Calculations on Sn4SiGe5 [#44] with GGA-PBEsol yield a K0 of 56 GPa.

With WC, we obtain for Ti4WPd3 [P4/mmm] (remark: doubtful: it includes the strain energy of another functional's geometry) a formation energy of -0.43 eV atom⁻¹.

With r²SCAN, we obtain for HfCdGa2 [P4/mmm] (remark: without LO-TO splitting) a maximum zone-center phonon frequency (no LO-TO splitting) of 195 1/cm.

In the lab, SrAl4O7 (C2/c) shows a refractive index of 1.64 (at 589 nm, greatest principal value). With HSE06+BSE, we obtain for strontium dialuminate (SrAl4O7) [#15] a refractive index at 589 nm including excitonic effects of 1.717.

With DFT-LDA, we obtain for Mg2PbSiSb4 [#82] (-1.6% biaxial strain in the (001) plane) (remark: doubtful: the gap is so narrow that the bands may be crossed or inverted) a calculated lowest direct bandgap of 0.138 eV.

Calculations on BaSr3H4N4 [#44] with TASK yield a directional harmonic mean hole mass ⟨1/mh*⟩⁻¹ of 1.132 m_e.

In the lab, BaSiF6 (R-3m) shows a volume of 13.08 Å³/atom (diffraction). Calculations on barium hexafluorosilicate (BaSiF6) [#166] with r²SCAN yield an atomic volume of 13.0 Å³/atom.

Calculations on Ti4Nb3MoN4 [I4mm] with GGA-PBEsol yield a K0 of 230 GPa.

Calculations on HfSn2Se4Te2 [#12] with DFT-LDA (remark: doubtful: it includes the strain energy of another functional's geometry) yield a mixing energy relative to Hf3Se4Te2 and Sn3Se4Te2 in the C2/m structure of -4.212 meV atom⁻¹.

Calculations on Zn4SeS3Cl4 [#1] with GGA-PBEsol yield a lowest q = 0 optical phonon frequency ν_opt (minus sign if imaginary) of 43.31 1/cm, a mean high-frequency relative permittivity of 4.705 and a mean long-wavelength refractive index of 2.169.

With GGA-PBEsol, we obtain for Sr2CdCu [#160] a lowest q = 0 optical phonon frequency ν_opt (minus sign if imaginary) of 70.06 1/cm, a phonon resistivity ρph perpendicular to c at T = 300 K of 17.66 micro-ohm cm, a c-axis electron-phonon resistivity at 300 K of 18.45 micro-ohm cm, an electron-phonon coupling strength λ of 0.251 and an electron mean free path λ (300 K) of 10.39 nm.

Calculations on SrCaGe2 [#38] with HSE yield a calculated band gap of 0.00 eV.

With M05, we obtain for AlBN2 [Pmc21] (at 2 GPa) a calculated lowest direct bandgap of 7.118 eV.

Calculations on InSbS3 [#31] (on the lattice of BiSbS3) with r2SCAN+D3(BJ) (remark: doubtful: a control may not isolate what it is meant to, or may not be quite as described) yield a lowest q = 0 optical phonon frequency ν_opt (minus sign if imaginary) of -50.52 1/cm.

Calculations on Hf3B4 [#71] with GGA-PBEsol yield a lowest q = 0 optical phonon frequency ν_opt (minus sign if imaginary) of 149.5 1/cm.

With r2SCAN+D3(BJ), we obtain for zirconium ditelluride (ZrTe2) [#166] (at 4.5 GPa) a volume change of -11.47 %.